Calculated properties

cobalt blue (CoAl2O4)
functional: DFT-PBEsol
magnetic moment: 0.00 μB per atom

ordered MoS0.75Se1.25 (P3m1), P3m1-type order, 25% pairs of dissimilar atoms
functional: DFT (LDA)
calculated VBM–CBM gap: 0.30 eV

AlInO3 (Cm), -0.75% uniaxial strain parallel to [001]
functional: PW91
average electron effective mass: 0.25 m0

ordered Cd0.25Zn0.75O (Cm)
functional: DFT-PBE
formation energy per atom: -1.30 eV/atom

Ti2HfSe5Te, free-standing 2D crystal
functional: rev-vdW-DF2
mean density of states in a window of roughly ±0.2 eV centred on EF: 0.284 states/eV per atom

C15 HfNi2 (Fd-3m)
functional: vdW-DF-cx
remark: without LO-TO splitting
ω_max(Γ): 372 cm^-1

Al5GaP6 (Pm)
functional: PBE+D3(BJ)
remark: doubtful: it includes the strain energy of another functional's geometry
formation energy per atom: -0.55 eV/atom

Nb2ZrHfO8 (P-4m2), (001) plane strained biaxially by -3%
functional: SevenNet-0 (machine-learned potential)
cell volume per atom: 10.9 Å^3/atom

ordered Mg0.75Zn0.25Se (R-3m), applied [0001]–[1-100] shear of +6.75%
functional: DFT-PBEsol
ΔE vs. the undeformed cell: 11.85 meV atom⁻¹
shear stress: 2.859 GPa

tungstia (WO3) (Pm-3m)
functional: CHGNet 0.3.0 (machine-learned potential)
cell volume per atom: 14.4 Å^3/atom
experimental value: WO3 (P21/c): volume = 13.22 Å³/atom (diffraction)

RuOsAs4 (P2/m), -0.75% uniaxial strain parallel to [001]
functional: DFT-PBEsol
calculated VBM–CBM gap: 0.42 eV

In2Zn2O5 (P63/mmc)
functional: DFT-PBE
remark: doubtful
average high-frequency dielectric constant: 5.522
static refractive index n(0) averaged over directions: 2.350
experimental value: In2Zn2O5 (phase not stated): refractive index = 2.4 (film, approximate value)

BiPtEu (P-6m2), at 2 gigapascals
functional: MACE-MPA-0 (machine-learned potential)
remark: doubtful: it relaxed to a cell whose proportions differ from the given one's by over 8%
cell volume per atom: 26.0 Å^3/atom

Co3NiCu (R3m)
functional: EAM (force field)
bulk modulus B0: 163 GPa

CrNbN2 (R-3m)
functional: SevenNet-l3i5 (machine-learned potential)
C44: 74.51 GPa
Poisson's ratio (Voigt–Reuss–Hill average): 0.401
longitudinal wave velocity of the polycrystalline aggregate: 6.238 km s⁻¹
vt (polycrystal): 2.533 km s⁻¹
Debye temperature from elastic constants: 400.6 K

rock salt aluminium nitride
functional: DFT (LDA)
calculated smallest direct gap: 6.006 eV
experimental value: AlN (F-43m): smallest direct gap = 5.93 eV (film, spectroscopic ellipsometry)

B20 CoSi (P213), +3.6% biaxial strain in the (001) plane, other dimensions held
functional: GFN1-xTB (tight binding)
lowest Γ-point phonon frequency excluding acoustic modes (imaginary reported as negative): 139.4 cm^-1

ordered Sn0.25Si0.75O2 (Fmm2)
functional: rSCAN
remark: doubtful: it includes the strain energy of another functional's geometry
formation energy per atom: -2.52 eV/atom

defect chalcopyrite CdGa2Te4 (I-4), +1% biaxial strain in the (100) plane
functional: PW91
directional harmonic mean hole mass ⟨1/mh*⟩⁻¹: 0.204 m0

ordered CrP0.5As0.5 (Pmn21), +2% uniaxial strain parallel to [010]
functional: DFT-PBE
cell volume per atom: 13.4 Å^3/atom

ordered Mg0.5Cd0.5Br2, free-standing 2D crystal
functional: HSE03
calculated VBM–CBM gap: 4.53 eV

ReMoS4, free-standing 2D crystal
functional: DFT-PBEsol
E_vac − EF: 4.54 eV

PdFe7 (Im-3m)
functional: LAK
magnetic moment: 2.54 μB per atom

MnFePt (Fmm2), on the lattice of MnFeNi
functional: DFT-PBE
⟨dNN⟩: 2.390 Å
mean Pt-site bond distance (CN = 12): 2.554 Å

germanium(II) sulfide (GeS), free-standing 2D crystal
functional: DFT-PBE
calculated smallest direct gap: 1.876 eV

cubic perovskite barium zirconium oxide, uniaxial [111] strain of +1.6%, laterally clamped
functional: GW (G₀W₀@PBE)
calculated smallest direct gap: 4.779 eV
experimental value: unstrained BaZrO3 (cubic perovskite, Pm-3m): smallest direct gap = 4.86 eV (UV-visible transmittance)

NbTiSr2O6 (P4/mmm), (001) plane strained biaxially by -3%
functional: DFT (r2SCAN)
cell volume per atom: 12.0 Å^3/atom

ordered Hf0.75Zr0.25S2 (P-42m)
functional: HSE06@PBE
calculated smallest direct gap: 1.920 eV

Pb2Cd2CuAu (F222)
functional: AM05
cell volume per atom: 21.9 Å^3/atom

IrTiBr6 (C2/c)
functional: PET-OMat-S+D3(BJ) (machine-learned potential)
highest zone-center phonon frequency of the computed cell: 289.6 cm^-1
energy relative to the ordered C2 structure: -17.51 meV atom⁻¹

Re3VZrHf (P63mc)
functional: DFT-PBE
lattice constant a: 5.297 Å
lattice constant c: 8.470 Å
volumetric mass density: 14.19 g/cm^3
⟨dNN⟩: 2.755 Å
min. Zr–1NN distance: 3.046 Å
distance from Zr to its farthest first-shell neighbor: 3.235 Å

Co9MoTa2 (R3m), (0001) plane strained biaxially by +0.8%
functional: DFT-PBEsol
mean density of states in a window of roughly ±0.4 eV centred on EF: 0.998 states/eV per atom
ΔE vs. the undeformed cell: 2.457 meV atom⁻¹
mean in-plane normal stress in the tension-positive convention: 4.371 GPa